First-principles data

[mTASK] GaAgFr2F6 (space group Fm-3m), (111) plane strained biaxially by +1.5%: computed band gap E_g = 5.06 eV
[hybrid DFT (HSE06)] rock-salt ScS (space group Fm-3m), +3.6% [110] uniaxial strain: computed band gap E_g = 0.00 eV [measured: unstrained ScS (Fm-3m): band gap 0 eV (a metal, no gap)]